Calculated properties

W2CrTaC3 (R3m)
functional: DFT (PBEsol)
volume per atom: 10.8 Å^3/atom

NbCo6Al5 (Cmmm)
functional: r2SCAN meta-GGA
remark: doubtful
volume per atom: 12.0 Å^3/atom

AlIrZrBe (F-43m)
functional: rSCAN
volume per atom: 14.9 Å^3/atom

NiPt6FeMn (Fmm2)
functional: PET-OMat-S (machine-learned potential)
volume per atom: 14.1 Å^3/atom

MgUBa2S6 (Fm-3m)
functional: r2SCAN meta-GGA
volume per atom: 25.5 Å^3/atom

CuLa2N3 (Immm)
functional: DFT (PBEsol)
volume per atom: 14.6 Å^3/atom

CdSnSSe (P2/m)
functional: MS-B86bl
volume per atom: 24.2 Å^3/atom

CO2 (Fm-3m)
functional: r2SCAN meta-GGA
volume per atom: 7.4 Å^3/atom
observed: CO2 (Pa-3): volume = 14.82 Å³/atom (150 K, diffraction)

HgCdS2 (Pmc21)
functional: DFT (PBEsol)
volume per atom: 25.0 Å^3/atom

ZrCu2Te3 (Imm2), 2 GPa
functional: DFT (PBEsol)
volume per atom: 26.8 Å^3/atom

AlAgSe2 (P42/m)
functional: DFT (PBEsol)
volume per atom: 28.1 Å^3/atom
observed: AlAgSe2 (I-42d): volume = 23.83 Å³/atom (diffraction)

SnGeSi8 (Imm2), +2% uniaxial strain along [001]
functional: r2SCAN meta-GGA
volume per atom: 21.8 Å^3/atom

W2NbTa2Si4 (C2/m)
functional: PET-OMAD-S (machine-learned potential)
volume per atom: 15.4 Å^3/atom

Ti2InN (R-3m)
functional: r2SCAN meta-GGA
volume per atom: 14.3 Å^3/atom

Ni6BBi2 (Fm-3m), +0.5% uniaxial strain along [110]
functional: r2SCAN meta-GGA
volume per atom: 13.0 Å^3/atom

Co5Ru3 (Cmmm)
functional: r2SCAN meta-GGA
volume per atom: 12.2 Å^3/atom

AgAu (I41/amd), initial space group I41/amd
functional: BEEF-vdW
volume per atom: 18.6 Å^3/atom

SrTe3 (P-421m), 0.5 GPa
functional: HSE06 hybrid DFT
volume per atom: 32.6 Å^3/atom

Sc2AsTe (R-3m), under uniaxial strain of +2% in the [11-20] direction
functional: HSE06 hybrid DFT
volume per atom: 22.9 Å^3/atom

L10 PtFe (P4/mmm)
functional: DFT (PBEsol)
volume per atom: 13.4 Å^3/atom
observed: volume = 13.70 Å³/atom (diffraction)

Rh7Sn3 (C2/m), -3% uniaxial strain along [010]
functional: r2SCAN meta-GGA
volume per atom: 15.4 Å^3/atom

Ni3S4 (C2/m)
functional: PET-MAD-S 1.6 (machine-learned potential)
volume per atom: 14.4 Å^3/atom
observed: Ni3S4 (Fd-3m): volume = 16.05 Å³/atom (diffraction)

C8H6Te2 (P21/c), at 2 GPa
functional: rVV10
volume per atom: 12.0 Å^3/atom

NiZr2GeSi (C2/m), -1.2% isotropic strain within the (001) plane
functional: HSE06 hybrid DFT
volume per atom: 16.0 Å^3/atom

Ga3NiZr2 (R-3m)
functional: r2SCAN meta-GGA
volume per atom: 16.1 Å^3/atom

Ga2TeSe4 (I4/m), -1% uniaxial strain along [001]
functional: PET-MAD-S 1.6 (machine-learned potential)
volume per atom: 26.8 Å^3/atom

Ca8Ni3Pt (Pm), -1.6% uniaxial strain along [001]
functional: PET-MAD-S 1.6 (machine-learned potential)
volume per atom: 29.3 Å^3/atom

MgSrS2 (Pmmn)
functional: HSE06 hybrid DFT
volume per atom: 23.3 Å^3/atom

SnKAs (P63mc), +2% isotropic strain within the (10-10) plane
functional: PET-MAD-S 1.6 (machine-learned potential)
volume per atom: 32.3 Å^3/atom
observed: unstrained SnKAs (P63mc): volume = 31.13 Å³/atom (diffraction)

In3CuNd (I4mm)
functional: r2SCAN meta-GGA
volume per atom: 23.7 Å^3/atom

BaB2O4 (R3c), -1% uniaxial strain along [0001]
functional: r2SCAN meta-GGA
volume per atom: 13.7 Å^3/atom
observed: unstrained BaB2O4 (R3c): volume = 13.73 Å³/atom (293 K, diffraction)

In3NP2 (P3m1)
functional: SevenNet-l3i5 (machine-learned potential)
volume per atom: 22.3 Å^3/atom